DFT (PBEsol) run on Se₂Zr, atomically thin sheet finished: in-plane ⟨Y2D⟩ = 64.67 N/m
DFT (PBEsol) run on Cd4SSe3 [Pmmm] finished: mean atomic volume = 21.6 Å3/atom
r2SCAN meta-GGA run on ordered Rb₀.₅K₀.₅Au [Fm3̄m] finished: theoretical VBM–CBM gap = 0.19 eV
DFT (PBEsol) run on Ga3PAsSb [Imm2] finished: a-axis lattice constant = 4.060 Å, lattice constant b = 4.061 Å, unit cell dimension c = 17.17 Å, density = 5.124 g/cm³, average distance from each atom to its closest neighbor = 2.455 Å, smallest first-neighbour distance of antimony = 2.588 Å
DFT (PBEsol) run on Cu5FeSe6 [P3m1], -3% biaxial strain in the (0001) plane finished: mean density of states in a window of roughly ±0.4 eV centred on EF = 0.561 states/eV per atom, largest atomic spin magnetic moment = 0.000 μB, mean in-plane stress σ∥ (positive = tensile) = -3.629 GPa
rigid-ion Morse (force field) run on O₄SiZr [I4₁/amd], +1.5% biaxial strain parallel to (100) finished: energy difference ΔE with respect to the unstrained lattice = 8.224 meV per atom, mean in-plane stress σ∥ (positive = tensile) = 7.720 GPa
DFT (PBE) run on CoCuTi₂ [P4/mmm] finished: mean density of states in a window of roughly ±0.2 eV centred on EF = 1.327 states/eV per atom, average electron speed at the Fermi level = 2.384 10⁵ m/s
SevenNet-0 (machine-learned potential) run on GaInO₆Sc₂ [P6̄m2] finished: elastic stiffness coefficient c44 = 72.26 GPa
DFT (PBE) run on InN₇Sc₆ [C2/m], +4.5% shear deformation between [010] and [100] finished: average distance from each atom to its closest neighbor = 2.213 Å, smallest first-neighbour distance of indium = 2.268 Å, distance from In to its farthest first-shell neighbor = 2.362 Å
GFN1-xTB (tight binding) run on In3As2P [P3m1] finished: VRH shear modulus G = 16.56 GPa, aggregate Young's modulus Y (VRH) = 45.32 GPa, elastic stiffness coefficient c11 = 83.14 GPa, elastic stiffness coefficient c12 = 46.41 GPa, elastic stiffness coefficient c13 = 41.90 GPa, elastic stiffness coefficient c33 = 90.67 GPa
HSE06@PBE run on MoS₂Se₂W [P6̄m2], -4.5% biaxial strain parallel to (0001) finished: theoretical smallest direct gap = 1.796 eV; vs expt.: MoS2Se2W (alloy, P63/mmc): optical gap 1.74 eV (nanostructure, UV-Vis absorbance)
PBEsol+U run on MnNiO₆Ti₂ [R3], +3.38% shear deformation between [112̄0] and [0001] finished: magnetic moment = 0.30 μB per atom
PET-OMat-S (machine-learned potential) run on Nb₃NiSe₆ [P6₃22] (remark: not the ground state) finished: mean atomic volume = 19.9 Å3/atom
MACE-MPA-0 (machine-learned potential) run on AlAuSSe [R3m] (remark: doubtful: it includes the strain energy of another functional's geometry) finished: ΔEf = -0.42 eV/atom
PET-OMat-S (machine-learned potential) run on MoN₂Nb [P6̄], -1% uniaxial deformation along [112̄0] finished: mean atomic volume = 11.2 Å3/atom
DFT (PBEsol) run on stishovite (SiO2) [P42/mnm], -3% uniaxial strain along [100] finished: energy difference ΔE with respect to the unstrained lattice = 7.478 meV per atom, axial stress under uniaxial loading (tensile positive) = -9.936 GPa